DFT results

Q: What does HSEsol give for vacancy-ordered double perovskite Cs2SnCl6?
A: The calculated minimum direct energy gap is 4.15 eV, the ρ is 3.53 g/cm^3 and the decomposition energy (negative if stable) is -82 meV/atom.
When it is measured, the optical gap is 4.66 eV (diffuse reflectance).

Q: What does DFT-HSE06 give for tetragonal Cu2HgSiS4 (I-4)?
A: The calculated minimum direct energy gap is 1.99 eV.

Task: estimate the DFT-HSE06 result for RbBi (P21/c).
Answer: calculated minimum direct energy gap 0.87 eV and calculated band-gap energy (incl. SOC) 0.53 eV

Q: What does DFT-HSE06 give for LiPbIF2 (P4mm)?
A: The calculated minimum direct energy gap is 4.36 eV.